ordered Cd0.75Zn0.25Se (P3m1); GLLB-SC; CBM effective mass: 0.10 m_0
Ti2Mo2CN (Pm); rev-vdW-DF2; density of states N(E) averaged over approximately E_F ± 0.2 eV: 0.590 states/eV per atom
Mg-Y-Sc-Rh compound MgY4ScRh2 (R-3m); DFT-PBEsol; density of states N(E) averaged over approximately E_F ± 0.2 eV: 0.910 states/eV per atom
Ir-Cu compound IrCu3 (Cmmm); DFT (LDA); atomic volume: 12.0 Å³ per atom
WS2 (P-3m1); PBE+D3(BJ); density ρ: 7.943 g/cc; mean nearest-neighbour distance: 2.420 Å; length of lattice vector a: 3.188 Å; lattice parameter c: 5.890 Å; mean W-site bond distance (CN = 6): 2.420 Å; vs measured: WS2 (phase not stated): density 7.5 g/cm³ (hexagonal)
TaNb2WO8 (tantalum niobium tungsten oxide) (P-1); DFT-PBEsol; atomic volume: 11.5 Å³ per atom
In2B3N5 (R3m); DFT-PBEsol; calculated band gap: 0.00 eV
MgHgAs2O7 (C2); HSE06@PBE; calculated minimum direct band gap: 3.498 eV
Nb-W compound NbW (Cmmm), uniaxial strain ∥ [010]: +0.75%; PET-OMat-S (machine-learned potential); atomic volume: 17.1 Å³ per atom
hexagonal close-packed Ag; SevenNet-0 (machine-learned potential) (remark: without LO-TO splitting); highest optical phonon frequency at Γ: 155 cm^-1
K2SeBr6 (Fm-3m), uniaxial strain ∥ [110]: +1%; PET-OMat-S (machine-learned potential); atomic volume: 34.3 Å³ per atom; vs measured: unstrained K2SeBr6 (Fm-3m): volume 30.91 Å³/atom (diffraction)
LiNbO3 (lithium niobium oxide) (C2/m); DFT (LDA); hole effective mass m_h* harmonically averaged over directions: 1.619 m_0